{"compound": "ZrGe", "space_group": "Cmcm", "method": "HSE06", "remark": "without LO-TO splitting", "highest zone-center phonon [cm⁻¹]": 257}
{"compound": "Sr2ScTaO6", "space_group": "P4/mmm", "system": "using the Ba2ScTaO6 cell parameters", "method": "PBEsol", "remark": "without LO-TO splitting", "highest zone-center phonon [cm⁻¹]": 790}
{"compound": "CoPdAgIn", "space_group": "Pmmm", "method": "PBEsol", "remark": "doubtful: it relaxed to a cell whose proportions differ from the given one's by over 8%; without LO-TO splitting", "highest zone-center phonon [cm⁻¹]": 212}
{"compound": "B2 FeSi", "system": "-1% isotropic strain within the (111) plane", "method": "PBEsol", "remark": "without LO-TO splitting", "highest zone-center phonon [cm⁻¹]": 350, "measured": "unstrained FeSi (cubic B20, P213): highest zone-centre phonon 436 cm⁻¹ (Raman scattering)"}
{"compound": "C2F4", "space_group": "P2_1/c", "method": "LDA", "remark": "without LO-TO splitting", "highest zone-center phonon [cm⁻¹]": 1893}
{"compound": "PdGeS4", "space_group": "P2/m", "method": "r²SCAN+rVV10", "remark": "without LO-TO splitting", "highest zone-center phonon [cm⁻¹]": 362}
{"compound": "CrSiTe3", "space_group": "R-3", "system": "+0.8% axial strain in the [1-100] direction", "method": "rVV10", "remark": "without LO-TO splitting", "highest zone-center phonon [cm⁻¹]": 483, "measured": "CrSiTe3 (R-3): highest zone-centre phonon 518 cm⁻¹ (at a low temperature, by Raman spectroscopy, on a single crystal)"}
{"compound": "LaLi2InO4", "space_group": "P-3m1", "method": "SevenNet-0 (machine-learned potential)", "remark": "without LO-TO splitting", "highest zone-center phonon [cm⁻¹]": 811}
{"compound": "ZrGa2-type TiAl2", "system": "-1% isotropic strain within the (100) plane", "method": "PET-MAD-S 1.6 (machine-learned potential)", "remark": "without LO-TO splitting", "highest zone-center phonon [cm⁻¹]": 362}
{"compound": "In2AlNAs2", "space_group": "P3m1", "method": "HSEsol", "remark": "without LO-TO splitting", "highest zone-center phonon [cm⁻¹]": 704}
{"compound": "Al4Se3S3", "space_group": "Cm", "system": "+1% axial strain in the [001] direction", "method": "HSE06+D3(BJ)", "remark": "without LO-TO splitting", "highest zone-center phonon [cm⁻¹]": 525}
{"compound": "Pt2CuZn", "space_group": "P4/mmm", "method": "HSE06", "remark": "without LO-TO splitting", "highest zone-center phonon [cm⁻¹]": 215}
{"compound": "MgCdPbZnSe4", "space_group": "I-4", "system": "+1% axial strain in the [110] direction", "method": "r2SCAN", "remark": "without LO-TO splitting", "highest zone-center phonon [cm⁻¹]": 268}
{"compound": "Li2AuBr", "space_group": "Fm-3m", "method": "vdW-DF3-opt2", "remark": "without LO-TO splitting", "highest zone-center phonon [cm⁻¹]": 218}
{"compound": "Sn3Ge8Si", "space_group": "P3m1", "system": "+2.25% [11-20]/[0001] shear strain", "method": "r2SCAN", "remark": "without LO-TO splitting", "highest zone-center phonon [cm⁻¹]": 371}
{"compound": "HfTa2V3C6", "space_group": "P4mm", "method": "PET-MAD-S 1.6 (machine-learned potential)", "remark": "without LO-TO splitting", "highest zone-center phonon [cm⁻¹]": 710}